Formula  Symmetry  Case  Theory  V/N [Å3/atom]  measured
Pd4Au  Fmmm  -  PET-OMAD-S (machine-learned potential)  15.0  -
cubic NaCaCdBi  F-43m  -  PBEsol+D3(BJ)  25.6  -
orthorhombic Ni5Al3  Cmmm  -  OFR2  11.3  -
orthorhombic Hf2PtNi  Amm2  -  DFT-LDA  16.7  -
monoclinic Sr2Mg3AsP7  Cm  -  PET-OMAD-S (machine-learned potential)  20.9  -
monoclinic Al2Si2SO5  Cm  -  vdW-DF3-opt1  11.9  -
rhombohedral Cu2InSnSb2  R3m  -  DFT (PBEsol)  22.0  -
fluorite-type barium dibromide  -  -  rVV10  38.2  BaBr2 (Pnma): volume = 33.90 Å³/atom (diffraction)
tetragonal BaAuGa3  I4mm  -  r²SCAN+rVV10  22.2  -
cubic Rb2AgAlCl6  Fm-3m  -  r2SCAN meta-GGA  25.7  -
Co2ZrGe2  I4/mmm  +0.8% biaxial strain in the (110) plane  DFT-LDA  13.9  -
CuSc2O  R3m  -1.5% biaxial strain in the (0001) plane  SevenNet-0 (machine-learned potential)  13.7  -